compound, space group, functional, average volume per atom [Å³/atom], expt.
YAuAl, Pnma, DFT-r2SCAN, 20.7, -
hexagonal CsSb4O6Cl, P6/mmm, rev-vdW-DF2, 23.3, -
tetragonal BaTbMn2O5, P4/mmm, DFT-r2SCAN, 12.9, -
K2SrCu, Cmcm, DFT-r2SCAN, 50.9, -
orthorhombic RbLiHfTe3, Pnma, DFT-r2SCAN, 33.4, -
tetragonal ErVO4, I41/a, DFT-r2SCAN, 11.5, ErVO4 (I41/amd): volume = 13.17 Å³/atom (diffraction)
monoclinic TlHS, P21/m, DFT-HSE06, 23.6, -
orthorhombic Sr3MgTiN4, Pnna, DFT-r2SCAN, 16.9, -